Relaxed structures from a DFT study of interstitial Ag in Sc2O3 (Ia-3)

They can include metastable forms and reference structures, such as a clean host or a free molecule. Learned potentials proposed many of the starting structures, and made any amorphous part.

A periodic cell (AgO48Sc32, atomic moments summing to 0.8 μB), relaxed in r2SCAN with forces of up to 0.12 eV/Å left:
81
Lattice="0 0 -9.8336 0 9.8336 0 9.8336 0 0" pbc="T T T"
Sc 7.351 2.121 -9.806
Sc 4.91 4.966 -9.797
Sc 9.798 4.958 -9.808
Sc 7.331 7.059 -9.82
Sc 2.431 7.723 -9.804
Sc 9.768 9.819 -9.802
Sc 2.342 2.908 -9.559
O 6.3 3.654 -8.864
O 1.37 6.214 -8.857
O 8.383 8.546 -8.857
O 3.462 1.342 -8.811
O 3.948 8.477 -8.558
O 6.154 0.954 -8.456
O 8.847 1.398 -8.505
O 5.855 6.352 -8.526
O 0.82 3.601 -8.437
O 3.6 4.03 -8.368
O 8.518 5.88 -8.426
O 1.248 8.886 -8.414
Sc 4.908 2.47 -7.702
Sc 9.8 7.387 -7.698
Sc 7.674 0.005 -7.381
Sc 7.015 4.938 -7.365
Sc 2.781 9.827 -7.361
Sc 2.059 4.959 -7.3
Sc 9.797 2.447 -6.977
Sc 4.893 7.403 -7.038
O 1.264 0.934 -6.283
O 8.539 3.997 -6.289
O 3.608 5.869 -6.297
O 6.188 8.878 -6.33
O 3.976 1.397 -6.205
O 5.854 3.532 -6.193
O 0.904 6.311 -6.173
O 8.856 8.447 -6.195
O 6.286 6.217 -5.856
O 3.502 8.527 -5.864
O 8.413 1.292 -5.846
O 1.385 3.617 -5.804
Sc 2.462 2.061 -4.906
Sc 7.41 2.842 -4.937
Sc 0.006 4.894 -4.873
Sc 4.904 4.937 -4.936
Sc 2.452 6.999 -4.913
Sc 7.348 7.72 -4.914
Sc 4.915 9.822 -4.945
Sc 9.776 9.83 -4.915
O 1.301 8.46 -4.056
O 6.344 1.3 -4.006
O 3.577 3.585 -3.984
O 8.424 6.195 -3.974
O 3.553 0.729 -3.678
O 0.896 1.323 -3.563
O 8.909 3.515 -3.595
O 6.274 4.075 -3.578
O 3.965 6.303 -3.615
O 5.848 8.435 -3.631
O 1.283 5.825 -3.494
O 8.521 8.88 -3.508
Sc 5.149 2.558 -2.886
Sc 9.777 7.324 -2.819
Sc 1.994 9.585 -2.536
Sc 2.841 4.926 -2.417
Sc 7.734 4.936 -2.428
Sc 7.011 9.826 -2.448
Sc 4.906 7.381 -2.099
Sc 9.807 2.439 -2.039
Ag 3.046 1.855 -1.832
O 8.508 0.927 -1.377
O 6.207 5.884 -1.377
O 3.559 8.833 -1.416
O 5.901 1.439 -1.32
O 4.176 3.699 -1.327
O 1.316 4.004 -1.3
O 8.867 6.319 -1.271
O 0.872 8.392 -1.279
O 8.43 3.637 -0.915
O 3.501 6.226 -0.904
O 6.257 8.58 -0.932
O 1.2 1.349 -0.703
Sc 4.812 0.088 -0.067

A periodic cell (AgO48Sc32, atomic moments summing to 0.8 μB), relaxed in r2SCAN with forces of up to 0.24 eV/Å left:
81
Lattice="0 0 -9.8336 0 9.8336 0 9.8336 0 0" pbc="T T T"
Sc 0.106 0.072 -9.76
O 3.735 1.316 -9.104
O 6.338 3.624 -8.906
O 1.419 6.227 -8.918
O 8.496 8.568 -8.891
O 5.887 6.305 -8.552
O 4.042 8.373 -8.551
O 6.258 0.909 -8.45
O 8.865 1.415 -8.514
O 0.748 3.707 -8.502
O 3.618 3.991 -8.502
O 8.55 5.883 -8.445
O 1.354 8.836 -8.419
Ag 2.015 1.99 -7.827
Sc 4.985 2.427 -7.775
Sc 0.014 7.374 -7.725
Sc 2.082 4.947 -7.406
Sc 7.028 4.931 -7.395
Sc 7.746 9.806 -7.37
Sc 2.907 9.594 -7.313
Sc 9.605 2.54 -6.973
Sc 4.969 7.317 -7.008
O 4.037 1.323 -6.252
O 3.635 5.817 -6.323
O 6.231 8.864 -6.314
O 5.857 3.509 -6.225
O 8.487 4.055 -6.248
O 0.958 6.298 -6.205
O 8.905 8.419 -6.19
O 1.379 0.696 -6.111
O 6.324 6.181 -5.851
O 8.418 1.285 -5.826
O 1.349 3.574 -5.833
O 3.613 8.458 -5.784
Sc 2.456 2.047 -4.88
Sc 7.351 2.821 -4.887
Sc 0.02 4.916 -4.889
Sc 4.916 4.882 -4.945
Sc 2.469 6.998 -4.904
Sc 7.402 7.698 -4.91
Sc 0.002 9.805 -4.87
Sc 4.969 9.818 -4.914
O 6.341 1.276 -3.976
O 3.54 3.603 -4.007
O 8.466 6.198 -3.967
O 1.418 8.513 -3.946
O 0.944 1.381 -3.604
O 8.898 3.515 -3.629
O 4.011 6.292 -3.648
O 5.896 8.433 -3.634
O 3.658 0.922 -3.528
O 6.215 3.978 -3.534
O 1.311 5.852 -3.522
O 8.56 8.857 -3.493
Sc 4.959 2.434 -2.833
Sc 0.024 7.383 -2.784
Sc 2.853 4.934 -2.509
Sc 7.736 4.924 -2.459
Sc 2.138 9.809 -2.455
Sc 7.079 9.824 -2.447
Sc 0.009 2.458 -2.116
Sc 4.957 7.367 -2.131
O 8.596 0.939 -1.37
O 4.078 3.571 -1.367
O 1.317 4.002 -1.444
O 6.231 5.862 -1.395
O 3.674 8.866 -1.415
O 5.911 1.381 -1.314
O 8.893 6.338 -1.298
O 0.971 8.46 -1.264
O 1.447 1.315 -0.995
O 8.454 3.641 -0.959
O 3.55 6.195 -0.965
O 6.371 8.53 -0.972
Sc 2.558 2.854 -0.227
Sc 7.406 2.106 -0.023
Sc 4.951 4.935 -0.011
Sc 0.01 4.96 -0.031
Sc 7.418 7.045 -0.004
Sc 2.494 7.711 -0.025
Sc 4.991 9.797 -0.023

A periodic cell (AgO48Sc32, charge -1), relaxed in r2SCAN with forces of up to 0.27 eV/Å left:
81
Lattice="0 0 -9.8336 0 9.8336 0 9.8336 0 0" pbc="T T T"
Sc 4.91 0.025 -9.813
Sc 7.333 2.104 -9.788
Sc 9.823 4.92 -9.783
O 3.486 1.318 -8.893
O 6.236 3.621 -8.908
O 1.373 6.226 -8.936
O 8.437 8.566 -8.908
O 3.57 4.127 -8.663
O 5.849 6.322 -8.57
O 3.978 8.43 -8.554
O 8.887 1.398 -8.524
O 1.288 8.913 -8.461
O 6.205 0.909 -8.446
O 0.949 3.52 -8.449
O 8.527 5.875 -8.404
Sc 0.014 7.398 -7.782
Sc 4.74 2.573 -7.646
Sc 6.965 4.899 -7.432
Sc 2.842 9.767 -7.399
Sc 7.701 9.832 -7.381
Sc 2.208 4.838 -7.302
Sc 9.808 2.428 -7.001
Sc 4.93 7.362 -7.026
O 8.505 3.952 -6.403
O 1.346 0.96 -6.336
O 4.192 1.095 -6.299
O 3.394 3.439 -6.323
O 3.611 5.991 -6.342
O 6.221 8.849 -6.307
O 5.968 3.471 -6.226
O 0.908 6.342 -6.247
O 8.895 8.399 -6.197
O 8.446 1.262 -5.851
O 6.325 6.154 -5.878
O 3.503 8.514 -5.821
Sc 9.352 5.286 -5.196
Sc 2.729 1.937 -5.101
Sc 4.709 4.703 -5.081
Sc 0.015 0.007 -4.9
Sc 7.354 2.771 -4.892
Sc 2.423 7.021 -4.891
Sc 7.326 7.75 -4.916
Sc 4.952 9.731 -4.891
Ag 1.354 3.897 -4.594
O 6.324 1.249 -3.951
O 1.381 8.565 -3.965
O 3.465 3.536 -3.794
O 8.278 6.301 -3.839
O 3.933 6.252 -3.651
O 3.665 0.868 -3.555
O 0.909 1.374 -3.609
O 8.774 3.575 -3.614
O 5.873 8.4 -3.604
O 6.123 3.946 -3.55
O 1.206 5.95 -3.454
O 8.537 8.94 -3.532
Sc 4.917 2.44 -2.775
Sc 9.793 7.405 -2.746
Sc 2.088 0.031 -2.468
Sc 7.031 -0.001 -2.432
Sc 7.66 4.888 -2.433
Sc 2.805 4.96 -2.393
Sc 9.793 2.481 -2.127
Sc 4.892 7.372 -2.13
O 8.525 0.955 -1.373
O 1.257 3.994 -1.371
O 6.19 5.895 -1.416
O 3.614 8.912 -1.398
O 5.849 1.391 -1.267
O 3.982 3.526 -1.29
O 0.918 8.477 -1.28
O 8.878 6.303 -1.238
O 3.524 6.242 -0.956
O 1.364 1.318 -0.945
O 8.41 3.631 -0.894
O 6.29 8.551 -0.931
Sc 4.923 4.926 -0.052
Sc -0.001 0.04 0
Sc 2.442 2.838 -0.014
Sc 7.363 7.045 0
Sc 2.445 7.73 -0.012

A periodic cell (AgO96Sc64, charge +1), relaxed in r2SCAN:
161
Lattice="-9.8336 -9.8336 0 -9.8336 0 -9.8336 0 -9.8336 -9.8336" pbc="T T T"
O -11.255 -11.138 -18.728
O -13.812 -13.354 -18.379
Ag -18.342 -18.343 -18.341
O -16.057 -15.676 -18.319
Sc -12.647 -14.757 -17.205
Sc -11.962 -9.826 -17.2
Sc -14.762 -12.295 -16.86
Sc -9.986 -7.257 -16.721
O -16.047 -13.824 -16.152
O -15.675 -18.319 -16.056
O -13.472 -10.777 -16.146
O -8.522 -8.958 -16.088
O -13.825 -16.153 -16.047
O -10.785 -11.218 -16.045
O -18.319 -16.057 -15.675
O -13.365 -13.466 -15.694
O -11.248 -8.524 -15.664
Sc -12.296 -16.86 -14.761
Sc -14.756 -14.756 -14.756
Sc -17.205 -12.647 -14.757
Sc -12.303 -11.947 -14.753
Sc -9.838 -9.851 -14.736
Sc -7.38 -7.747 -14.742
Sc -9.832 -4.89 -14.712
O -13.354 -18.379 -13.811
O -16.153 -16.047 -13.824
O -11.232 -13.467 -13.82
O -8.445 -11.135 -13.818
O -13.367 -8.55 -13.816
O -10.777 -16.147 -13.472
O -15.694 -13.364 -13.466
O -13.821 -11.232 -13.467
O -8.899 -8.446 -13.459
O -10.779 -6.309 -13.455
O -13.466 -15.694 -13.365
O -18.379 -13.812 -13.354
O -8.55 -13.817 -13.366
O -11.129 -10.784 -13.355
O -6.204 -8.901 -13.365
Sc -14.757 -17.206 -12.646
Sc -9.843 -12.296 -12.644
Sc -16.86 -14.761 -12.295
Sc -11.947 -14.753 -12.302
Sc -12.644 -9.844 -12.296
Sc -7.729 -9.842 -12.292
Sc -2.831 -9.839 -12.305
Sc -11.941 -4.92 -12.281
Sc -9.827 -17.2 -11.962
Sc -14.753 -12.302 -11.947
Sc -4.92 -12.282 -11.941
Sc -9.836 -7.382 -11.942
O -11.139 -18.728 -11.254
O -8.524 -15.665 -11.249
O -13.467 -13.821 -11.232
O -16.045 -10.784 -11.218
O -6.204 -10.771 -11.232
O -11.128 -8.898 -11.232
O -8.549 -5.861 -11.233
O -10.784 -13.354 -11.128
O -18.728 -11.255 -11.139
O -8.898 -11.232 -11.129
O -13.818 -8.445 -11.134
O -3.986 -8.443 -11.129
O -5.859 -6.315 -11.13
O -10.772 -3.517 -11.122
O -11.218 -16.045 -10.785
O -16.147 -13.472 -10.776
O -6.309 -13.455 -10.779
O -13.355 -11.129 -10.784
O -3.517 -11.122 -10.772
O -8.444 -8.553 -10.776
O -11.231 -6.205 -10.771
Sc -7.258 -16.721 -9.985
Sc -14.736 -9.839 -9.851
Sc -9.851 -14.736 -9.839
Sc -4.89 -14.713 -9.831
Sc -12.296 -12.644 -9.843
Sc -17.2 -11.962 -9.826
Sc -7.382 -11.942 -9.836
Sc -9.839 -9.839 -9.839
Sc -4.923 -9.834 -9.831
Sc -12.292 -7.729 -9.841
Sc -2.483 -7.71 -9.838
Sc -7.384 -7.032 -9.839
Sc -9.831 -4.923 -9.834
Sc -4.927 -4.925 -9.845
Sc -12.305 -2.831 -9.837
O -16.089 -8.522 -8.958
O -8.446 -13.459 -8.898
O -11.233 -11.128 -8.897
O -6.321 -8.55 -8.899
O -13.365 -6.204 -8.901
O -3.532 -6.208 -8.899
O -8.442 -3.647 -8.898
O -10.776 -8.445 -8.552
O -8.9 -6.321 -8.551
O -8.959 -16.089 -8.522
O -13.817 -13.367 -8.55
O -15.664 -11.249 -8.524
O -5.861 -11.232 -8.549
O -1.006 -8.429 -8.532
O -11.135 -13.818 -8.444
O -8.553 -10.776 -8.444
O -13.459 -8.899 -8.445
O -3.647 -8.899 -8.441
O -6.209 -5.861 -8.448
O -11.129 -3.986 -8.442
O -8.531 -1.006 -8.428
Sc -9.841 -12.292 -7.729
Sc -14.742 -7.381 -7.747
Sc -4.933 -7.384 -7.726
Sc -9.838 -2.483 -7.71
Sc -7.748 -14.743 -7.38
Sc -11.942 -9.836 -7.381
Sc -7.033 -9.838 -7.383
Sc -7.727 -4.933 -7.384
Sc -2.837 -4.91 -7.39
Sc -16.72 -9.985 -7.257
Sc -9.839 -7.383 -7.032
Sc -4.878 -2.503 -7.008
O -13.455 -10.78 -6.309
O -8.551 -8.9 -6.32
O -11.13 -5.859 -6.315
O -1.344 -5.787 -6.253
O -6.207 -3.992 -6.313
O -8.901 -13.365 -6.204
O -10.771 -11.231 -6.204
O -5.861 -8.448 -6.208
O -3.992 -6.314 -6.207
O -8.899 -3.533 -6.207
O -6.315 -11.13 -5.86
O -11.233 -8.55 -5.86
O -8.448 -6.209 -5.861
O -3.519 -3.636 -5.85
O -6.253 -1.345 -5.788
Sc -12.282 -11.942 -4.92
Sc -14.713 -9.832 -4.89
Sc -9.834 -9.831 -4.923
Sc -4.925 -9.845 -4.927
Sc -7.384 -7.727 -4.932
Sc -2.503 -7.008 -4.877
Sc -9.845 -4.927 -4.925
Sc -4.925 -4.925 -4.925
Sc -7.391 -2.837 -4.91
O -8.442 -11.129 -3.986
O -6.314 -6.207 -3.992
O -1.398 -3.627 -3.97
O -8.899 -8.442 -3.647
O -5.85 -3.519 -3.635
O -3.97 -1.398 -3.627
O -11.122 -10.773 -3.517
O -6.208 -8.898 -3.532
O -3.636 -5.851 -3.519
Sc -9.838 -12.306 -2.831
Sc -4.909 -7.391 -2.836
Sc -7.71 -9.839 -2.483
Sc -7.008 -4.878 -2.502
O -3.627 -3.97 -1.397
O -5.788 -6.253 -1.344
O -8.43 -8.532 -1.005
Sc -0.163 -0.163 -0.163

A periodic cell (AgO96Sc64, charge +3, atomic moments summing to 1.8 μB), relaxed in r2SCAN:
161
Lattice="-9.8336 -9.8336 0 -9.8336 0 -9.8336 0 -9.8336 -9.8336" pbc="T T T"
O -11.271 -11.157 -18.715
Ag -18.418 -18.418 -18.417
O -13.811 -13.357 -18.374
O -16.046 -15.679 -18.317
Sc -12.642 -14.757 -17.2
Sc -11.964 -9.853 -17.175
Sc -14.758 -12.292 -16.86
Sc -9.985 -7.239 -16.68
O -16.042 -13.828 -16.152
O -8.541 -8.902 -16.232
O -13.464 -10.776 -16.143
O -15.678 -18.317 -16.046
O -13.828 -16.152 -16.042
O -10.776 -11.22 -16.04
O -18.317 -16.047 -15.678
O -13.361 -13.466 -15.691
O -11.245 -8.523 -15.675
Sc -12.292 -16.86 -14.758
Sc -17.199 -12.642 -14.757
Sc -14.743 -14.744 -14.744
Sc -12.305 -11.955 -14.741
Sc -9.856 -9.86 -14.726
Sc -7.35 -7.717 -14.739
Sc -9.834 -4.88 -14.707
O -13.356 -18.374 -13.811
O -16.152 -16.042 -13.829
O -11.229 -13.462 -13.81
O -8.446 -11.124 -13.835
O -13.361 -8.548 -13.812
O -10.776 -16.143 -13.465
O -15.69 -13.361 -13.466
O -13.81 -11.23 -13.463
O -8.889 -8.44 -13.511
O -10.775 -6.309 -13.459
O -13.465 -15.692 -13.362
O -18.373 -13.812 -13.357
O -8.548 -13.813 -13.361
O -11.12 -10.769 -13.363
O -6.202 -8.892 -13.363
Sc -14.756 -17.2 -12.642
Sc -9.832 -12.294 -12.644
Sc -16.859 -14.758 -12.293
Sc -11.954 -14.741 -12.306
Sc -12.643 -9.832 -12.294
Sc -7.721 -9.839 -12.295
Sc -2.844 -9.84 -12.32
Sc -11.939 -4.919 -12.284
Sc -9.853 -17.175 -11.965
Sc -14.74 -12.306 -11.955
Sc -4.919 -12.284 -11.94
Sc -9.834 -7.378 -11.949
O -11.156 -18.714 -11.271
O -8.522 -15.676 -11.246
O -13.461 -13.81 -11.23
O -18.713 -11.272 -11.158
O -16.039 -10.776 -11.221
O -6.199 -10.769 -11.226
O -11.13 -8.891 -11.234
O -8.546 -5.855 -11.232
O -10.768 -13.363 -11.121
O -8.891 -11.234 -11.13
O -13.834 -8.447 -11.123
O -3.986 -8.434 -11.123
O -5.858 -6.308 -11.13
O -10.771 -3.504 -11.118
O -11.22 -16.041 -10.776
O -16.142 -13.465 -10.776
O -6.309 -13.459 -10.775
O -13.362 -11.121 -10.77
O -3.504 -11.119 -10.772
O -8.442 -8.551 -10.792
O -11.225 -6.2 -10.77
Sc -7.24 -16.68 -9.985
Sc -9.86 -14.726 -9.856
Sc -17.174 -11.965 -9.854
Sc -14.725 -9.857 -9.861
Sc -2.503 -7.7 -9.867
Sc -4.879 -14.707 -9.834
Sc -12.293 -12.644 -9.832
Sc -7.378 -11.949 -9.834
Sc -9.838 -9.838 -9.838
Sc -4.92 -9.841 -9.828
Sc -12.294 -7.721 -9.839
Sc -7.377 -7.033 -9.84
Sc -9.828 -4.92 -9.842
Sc -4.923 -4.925 -9.841
Sc -12.32 -2.845 -9.839
O -8.44 -13.51 -8.889
O -11.234 -11.13 -8.892
O -6.302 -8.551 -8.895
O -16.229 -8.542 -8.901
O -13.362 -6.203 -8.892
O -3.525 -6.206 -8.902
O -8.447 -3.585 -8.881
O -10.791 -8.443 -8.551
O -8.895 -6.302 -8.552
O -8.902 -16.23 -8.542
O -13.812 -13.361 -8.549
O -15.675 -11.247 -8.523
O -5.855 -11.232 -8.547
O -0.904 -8.472 -8.543
O -8.544 -0.903 -8.476
O -11.123 -13.834 -8.447
O -8.55 -10.792 -8.443
O -13.51 -8.889 -8.44
O -3.585 -8.881 -8.447
O -6.205 -5.857 -8.446
O -11.123 -3.986 -8.434
Sc -9.839 -12.295 -7.721
Sc -14.739 -7.35 -7.717
Sc -4.927 -7.376 -7.723
Sc -9.867 -2.504 -7.7
Sc -7.717 -14.74 -7.351
Sc -11.949 -9.834 -7.378
Sc -7.033 -9.839 -7.378
Sc -7.723 -4.928 -7.376
Sc -2.84 -4.904 -7.386
Sc -16.679 -9.985 -7.24
Sc -9.838 -7.378 -7.033
Sc -4.875 -2.508 -7.003
O -13.459 -10.776 -6.309
O -8.551 -8.895 -6.302
O -11.129 -5.859 -6.308
O -1.342 -5.779 -6.253
O -6.208 -3.988 -6.309
O -8.892 -13.363 -6.202
O -10.769 -11.226 -6.2
O -5.856 -8.445 -6.206
O -3.988 -6.309 -6.208
O -8.902 -3.526 -6.206
O -6.307 -11.13 -5.859
O -11.231 -8.547 -5.855
O -8.445 -6.206 -5.857
O -3.518 -3.632 -5.849
O -6.253 -1.343 -5.779
Sc -12.284 -11.94 -4.92
Sc -14.707 -9.835 -4.879
Sc -9.841 -9.828 -4.92
Sc -4.924 -9.841 -4.924
Sc -7.376 -7.723 -4.927
Sc -2.508 -7.003 -4.874
Sc -9.84 -4.924 -4.925
Sc -4.922 -4.922 -4.922
Sc -7.386 -2.84 -4.905
O -8.433 -11.123 -3.987
O -6.309 -6.208 -3.988
O -1.399 -3.626 -3.972
O -8.881 -8.447 -3.585
O -5.848 -3.518 -3.632
O -3.971 -1.399 -3.626
O -11.118 -10.772 -3.505
O -6.206 -8.902 -3.526
O -3.631 -5.849 -3.518
Sc -9.839 -12.321 -2.846
Sc -4.904 -7.386 -2.839
Sc -7.699 -9.868 -2.505
Sc -7.003 -4.875 -2.507
O -3.626 -3.972 -1.399
O -5.778 -6.254 -1.342
O -8.474 -8.545 -0.902
Sc -0.256 -0.26 -0.259

A periodic cell (AgO96Sc64, charge -1), relaxed in r2SCAN:
161
Lattice="-9.8336 -9.8336 0 -9.8336 0 -9.8336 0 -9.8336 -9.8336" pbc="T T T"
O -11.183 -11.097 -18.766
O -13.869 -13.376 -18.381
O -16.057 -15.695 -18.279
Sc -12.782 -14.835 -17.247
Sc -11.982 -9.808 -17.207
Sc -14.762 -12.302 -16.852
Sc -9.849 -7.364 -16.876
O -13.501 -10.789 -16.153
O -8.526 -8.743 -16.189
O -16.052 -13.815 -16.143
O -8.391 -11.292 -16.145
O -10.926 -11.204 -16.096
O -15.698 -18.327 -16.03
O -13.914 -16.179 -16.033
O -18.274 -15.997 -15.684
O -13.369 -13.5 -15.693
O -11.203 -8.56 -15.713
Sc -9.658 -9.998 -14.906
Sc -12.347 -16.888 -14.759
Sc -17.218 -12.65 -14.758
Sc -12.261 -12.003 -14.76
Sc -14.73 -9.864 -14.755
Sc -7.383 -7.709 -14.751
Sc -14.776 -14.757 -14.742
O -13.338 -18.374 -13.762
O -16.166 -16.029 -13.793
O -13.344 -8.568 -13.82
O -11.201 -13.556 -13.724
O -8.393 -11.131 -13.62
O -15.698 -13.347 -13.46
O -13.787 -11.258 -13.472
O -8.878 -8.467 -13.49
O -10.773 -6.319 -13.474
O -10.886 -16.273 -13.391
O -13.498 -15.684 -13.355
O -18.382 -13.813 -13.361
O -11.085 -10.823 -13.4
O -8.476 -13.767 -13.334
O -6.189 -8.878 -13.34
Sc -14.765 -17.208 -12.625
Sc -9.839 -12.283 -12.597
Sc -11.992 -14.771 -12.253
Sc -16.866 -14.745 -12.29
Sc -12.606 -9.863 -12.32
Sc -7.71 -9.81 -12.262
Sc -2.816 -9.846 -12.279
Sc -11.945 -4.929 -12.297
Sc -9.831 -7.398 -11.975
Sc -9.841 -17.232 -11.908
Sc -14.738 -12.291 -11.948
Sc -4.908 -12.292 -11.943
O -11.153 -18.697 -11.259
O -8.558 -15.668 -11.278
O -13.477 -13.817 -11.211
O -18.73 -11.225 -11.189
O -16.019 -10.767 -11.248
O -6.2 -10.775 -11.211
O -11.112 -8.916 -11.238
O -8.549 -5.86 -11.239
O -10.786 -13.357 -11.088
O -8.907 -11.233 -11.056
O -13.798 -8.463 -11.138
O -3.998 -8.443 -11.108
O -5.86 -6.304 -11.112
O -10.767 -3.519 -11.137
O -16.143 -13.459 -10.778
O -6.305 -13.461 -10.761
O -13.342 -11.133 -10.782
O -8.453 -8.536 -10.759
O -11.224 -6.223 -10.791
O -11.228 -16.035 -10.736
O -3.524 -11.122 -10.745
Sc -17.186 -11.901 -9.882
Sc -7.37 -16.881 -9.833
Sc -9.831 -14.749 -9.833
Sc -12.293 -12.644 -9.815
Sc -7.374 -11.942 -9.82
Sc -14.753 -9.838 -9.816
Sc -9.83 -9.839 -9.825
Sc -4.926 -9.839 -9.83
Sc -12.294 -7.743 -9.849
Sc -2.48 -7.715 -9.83
Sc -7.386 -7.028 -9.844
Sc -9.843 -4.897 -9.848
Sc -4.927 -4.906 -9.826
Sc -12.285 -2.825 -9.821
O -8.438 -13.463 -8.895
O -11.223 -11.13 -8.89
O -16.13 -8.547 -8.927
O -6.328 -8.546 -8.894
O -13.423 -6.264 -8.927
O -3.539 -6.204 -8.896
O -8.438 -3.537 -8.859
O -8.425 -0.679 -8.728
O -8.896 -16.143 -8.569
O -0.966 -8.424 -8.574
O -8.891 -6.307 -8.553
O -11.277 -4.15 -8.572
O -13.809 -13.369 -8.538
O -15.682 -11.249 -8.512
O -5.859 -11.225 -8.534
O -10.769 -8.441 -8.549
O -11.122 -13.82 -8.424
O -8.543 -10.774 -8.42
O -13.453 -8.922 -8.443
O -3.657 -8.885 -8.439
O -6.206 -5.863 -8.445
Sc -9.601 -2.042 -7.751
Sc -9.83 -12.3 -7.724
Sc -14.807 -7.438 -7.742
Sc -4.923 -7.381 -7.727
Sc -7.731 -14.757 -7.379
Sc -11.923 -9.846 -7.373
Sc -7.021 -9.844 -7.372
Sc -7.706 -4.945 -7.41
Sc -2.818 -4.925 -7.369
Sc -16.909 -9.962 -7.245
Sc -9.848 -7.401 -7.03
Sc -4.884 -2.451 -6.996
Ag -10.213 -4.107 -6.617
O -11.259 -6.038 -6.357
O -13.391 -10.773 -6.306
O -8.54 -8.902 -6.315
O -1.301 -5.848 -6.307
O -6.291 -3.958 -6.306
O -8.901 -13.354 -6.208
O -10.743 -11.243 -6.198
O -5.839 -8.46 -6.209
O -3.988 -6.319 -6.208
O -6.319 -11.13 -5.848
O -11.23 -8.588 -5.839
O -8.424 -6.233 -5.824
O -3.534 -3.641 -5.848
O -6.044 -1.336 -5.705
Sc -7.416 -2.669 -4.978
Sc -12.278 -11.945 -4.911
Sc -14.688 -9.809 -4.898
Sc -9.834 -9.836 -4.918
Sc -7.344 -7.762 -4.926
Sc -2.442 -7.053 -4.931
Sc -4.942 -4.909 -4.909
Sc -0.003 -4.92 -4.924
Sc -9.643 -5.173 -4.502
O -8.433 -11.119 -4.001
O -6.316 -6.218 -3.978
O -1.4 -3.638 -3.982
O -8.888 -8.419 -3.644
O -5.81 -3.535 -3.613
O -3.933 -1.397 -3.602
O -11.112 -10.769 -3.518
O -6.19 -8.911 -3.533
O -3.631 -5.872 -3.53
Sc -9.834 -12.296 -2.829
Sc -4.901 -7.395 -2.815
Sc -7.719 -9.835 -2.486
Sc -6.966 -4.901 -2.448
O -3.623 -3.986 -1.389
O -5.854 -6.323 -1.298
O -8.438 -8.525 -0.997
Sc -9.862 -9.793 -0.098
Sc -4.933 -4.93 -0.01
